First-principles data

Compound, Symmetry, Case, Theory, Remark, Result, experiment
ScTaSb2Cl2, P2/m, at 8 GPa, PBE+D3(BJ), -, volume 20.1 Å³ per atom, -
NbWVSi6, I4mm, -, GGA-PBEsol, -, density of states within about 0.2 eV of the Fermi level 0.289 states/eV per atom, -
Sr3Tc2O8, R-3m, -, LAK, -, density of states within about 0.4 eV of the Fermi level 0.761 states/eV per atom, -
Cs2RbMnF7, P4/mbm, -, PBE+U, -, formation energy -2.90 eV per atom, -
AuAg3In4, P3m1, -, GGA-PBEsol, -, lattice constant a 3.214 Å; lattice constant c 18.12 Å; density 10.04 g/cm³; mean distance to the nearest neighbour 2.874 Å; shortest distance from In to its first shell of neighbours 2.868 Å; longest distance from In to its first shell of neighbours 3.237 Å, -
tetragonal NbO8ScSi2, I-4m2, +2.4% biaxial strain in the (001) plane, MACE-MPA-0 (machine-learned potential), -, "energy relative to the unstrained cell 11.20 meV/atom; mean in-plane stress, positive in tension 6.451 GPa", -
tetragonal Ag2AlGaTe4, I-4, -, PET-OMAD-S+D3(BJ) (machine-learned potential), -, formation energy -0.15 eV per atom, -
β-Li3O4V, -, -0.8% uniaxial strain along [010], GGA-PBEsol, -, calculated smallest direct gap 3.974 eV, "unstrained Li3O4V (Pmn21): optical gap = 3.87 eV (single crystal, UV-visible transmission edge)"
As3Bi2Br3In2, -, nanosheet, HSE06@PBE, doubtful, electron affinity 4.85 eV, -
CeTi2Si2Sb, P4mm, -, GGA-PBE, -, density 5.556 g/cm³; mean distance to the nearest neighbour 2.750 Å; lattice constant a 3.992 Å; lattice constant c 7.760 Å; mean distance from the Si site to its first shell of neighbours 2.757 Å, -
rhombohedral C2N2Ti3V, R3m, -4.5% biaxial strain in the (0001) plane, GFN1-xTB (tight binding), -, volume 8.5 Å³ per atom, -
rhombohedral ordered ZnS0.8Se0.2, R3m, -, Stillinger-Weber (force field), without LO-TO splitting, highest zone-center phonon 467 cm⁻¹, -
tetragonal GeO2, I4/mmm, -, GGA-PBE, -, calculated smallest direct gap 2.754 eV, "GeO2 (rutile, P42/mnm): optical gap = 5.35 eV (direct-allowed transition)"
Zr2NbN3, Immm, -, r2SCAN meta-GGA, doubtful: it includes the strain energy of another functional's geometry, formation energy -1.72 eV per atom, -
orthorhombic LaNaO6Zr2, Cmmm, -, GGA-PBE, doubtful, hole mass (harmonic mean over directions) 1.589 m_e, -
CoAuInBi, Pmn21, +4.5% shear strain between [001] and [010], GGA-PBEsol, -, density of states within about 0.2 eV of the Fermi level 0.611 states/eV per atom; energy relative to the unstrained cell 4.020 meV/atom; shear stress 1.459 GPa, -
monoclinic GeO8Si2Sn, C2, +2.4% biaxial strain in the (001) plane, GGA-PBEsol, -, "hole mass (harmonic mean over directions) 3.485 m_e; energy relative to the unstrained cell 1.180 meV/atom; mean in-plane stress, positive in tension 0.792 GPa", -
monoclinic ordered WSe0.25Te1.75, Pm, -, HSE06 hybrid DFT, -, calculated smallest direct gap 1.164 eV, -
trigonal Al2AsGaSb2, P3m1, "+3% biaxial strain in the (10-10) plane, other dimensions held", PET-OMAD-S (machine-learned potential), -, "energy relative to the unstrained cell 18.26 meV/atom; mean in-plane stress, positive in tension 3.448 GPa", -
MgGeO3, C2/m, -, WC, -, electron effective mass 0.34 electron masses, -
AsPSe3, C2/m, -, PBE+D3(BJ), -, bulk modulus 34 GPa, -
Sr4Al2TaNbO12, I4/mmm, -, MACE-MPA-0 (machine-learned potential), -, shear modulus (Hill average) 99.07 GPa; Young's modulus (Hill average) 246.2 GPa; elastic constant C11 311.1 GPa; elastic constant C12 107.1 GPa; elastic constant C13 95.41 GPa; elastic constant C33 233.8 GPa, -
monoclinic GePd2Pt2Si3, Pm, -, DFT-LDA, -, formation energy -0.64 eV per atom, -
rhombohedral AlO3Y, R-3c, -, MACE-MPA-0 (machine-learned potential), -, lowest optical phonon at the zone centre (negative if imaginary) 50.44 cm⁻¹, -